Compound	Space group	Case	experiment	Method	Remark	Result
orthorhombic LiAg₃O₂	Amm2	-	-	RPA@r²SCAN	doubtful: the cell and its end members may not have kept one structure	mixing energy relative to Li₂O and Ag₂O in the P42/mnm structure -23.70 meV/atom
rhombohedral FeAuF₆	R3̄	+1.6% equibiaxial strain in (101̄0), other strain components zero	-	hybrid DFT (HSE06)	without LO-TO splitting	ω_max(Γ) 586 cm-1
hexagonal AgCuMn₂O₄	P6̄m2	-	-	DFT (r2SCAN)	not the ground state; without LO-TO splitting	ω_max(Γ) 649 cm-1
rhombohedral FeInF₆	R3̄	-	-	hybrid DFT (HSE06)	not the ground state	cell volume per atom 15 Å3/atom
monoclinic ordered Bi₂Te₀.₇₅S₂.₂₅	Pm	-	-	HSE06+D3(BJ)	-	directional harmonic mean hole mass ⟨1/mh*⟩⁻¹ 0.382 m0
delafossite AgAlO2	R-3m	-	-	PET-MAD-S 1.6 (machine-learned potential)	-	energy difference ΔE with respect to the P63/mmc phase -0.50 meV/atom
trigonal In₅AlAs₆	P3m1	ε_[11̄00] = -0.75%, uniaxial	-	hybrid DFT (HSE06)	-	theoretical Eg (direct) 0.669 eV; energy relative to the unstrained structure 0.410 meV/atom; uniaxial stress σ (positive in tension) -0.636 GPa
orthorhombic germanous oxide (GeO)	Pmn2₁	-	-	evGW@r²SCAN	-	theoretical energy band gap 2.1 eV
cubic Ca₃SnSe₄	Pm3̄m	-	-	DFT-PBEsol	-	cell volume per atom 26 Å3/atom
hexagonal gallium monophosphide	-	ε_[112̄0] = +0.8%, uniaxial	GaP (wurtzite, P63mc): band gap = 2.13 eV (nanostructure, 4 K)	DFT (LDA)	-	theoretical energy band gap 1.2 eV
monoclinic Zr₂PdSi₂	C2/m	-	-	hybrid DFT (HSE06)	-	theoretical energy band gap 0.0 eV
monoclinic Ru₂Co₂Ni	P2/m	-	-	DFT (r2SCAN)	doubtful	bulk modulus K 242 GPa